Calculated properties

According to mBEEF, InPd3 (space group No. 221) (+1% [001] uniaxial strain) has a mean atomic volume of 15.8 A^3/atom.
At the OFR2 level, AuGeAs (space group No. 160) shows a mean atomic volume of 23.9 A^3/atom.
According to PBE0+SOC, AlGaAu2Se4 (space group No. 121) has a mean atomic volume of 24.3 A^3/atom.
At the rev-vdW-DF2 level, As2SSe2 (space group No. 166) (-1.5% (0001) biaxial strain) shows a mean atomic volume of 22.0 A^3/atom.
According to optB86b-vdW, InIr5 (space group No. 189) has a mean atomic volume of 15.4 A^3/atom.
At the vdW-DF2 level, ZrSn2Se6 (space group No. 148) shows a mean atomic volume of 29.7 A^3/atom.
According to r²SCAN+D3(BJ), Sc2S (space group No. 129) (+1.5% (100) biaxial strain) has a mean atomic volume of 20.5 A^3/atom.
According to r²SCAN-L, Cd4SSe3 (space group No. 6) has a mean atomic volume of 28.3 A^3/atom.
According to HISS, β-tin Ge (space group I41/amd) has a mean atomic volume of 18.3 A^3/atom. In the lab, Ge (Fd-3m) shows a volume of 22.64 Å³/atom (298 K, diffraction).
At the MACE-MPA-0 (machine-learned potential) level, Zr4AuIn (space group P2/m) shows a mean atomic volume of 21.9 A^3/atom.
According to r²SCAN, La2YGe (space group P4/mmm) has a mean atomic volume of 27.9 A^3/atom.
According to PET-MAD-S 1.6 (machine-learned potential), Ge4SSe2Te (space group P4mm) has a mean atomic volume of 23.5 A^3/atom.
At the LDA level, SnPb3O6 (space group No. 148) (+2% [11-20] uniaxial strain) shows a mean atomic volume of 13.9 A^3/atom.
At the SCAN+rVV10 level, TiSi4C5 (space group No. 156) shows a mean atomic volume of 10.8 A^3/atom.
At the r²SCAN level, KCsSb2SSe3 (space group No. 1) shows a mean atomic volume of 37.0 A^3/atom.
According to HSE06, kesterite SnZnCu2S4 has a mean atomic volume of 20.2 A^3/atom. Experiment gives it a volume of 20.02 Å³/atom (293 K, diffraction).
According to r²SCAN, Mo2VNb (space group No. 225) has a mean atomic volume of 15.5 A^3/atom.
According to HSE06+D3(BJ), NbTaCSe2 (space group No. 12) has a mean atomic volume of 16.2 A^3/atom.
At the r²SCAN level, InGd3O (space group No. 115) shows a mean atomic volume of 22.6 A^3/atom.
At the r²SCAN+D3(BJ) level, AlSBr (space group No. 12) shows a mean atomic volume of 25.9 A^3/atom.
At the GGA-PBEsol level, Pt2CuIn (space group I4/mmm) shows a mean atomic volume of 15.2 A^3/atom.
At the HSEsol level, Ta3W2Ru (space group P4/mmm) shows a mean atomic volume of 16.1 A^3/atom.
According to MS2, L12 Pt3Cr has a mean atomic volume of 14.3 A^3/atom. In experiments on it, the volume is 14.52 Å³/atom (diffraction).
At the r²SCAN level, SnSi7 (space group No. 156) (-2.4% [1-100] uniaxial strain) shows a mean atomic volume of 21.4 A^3/atom.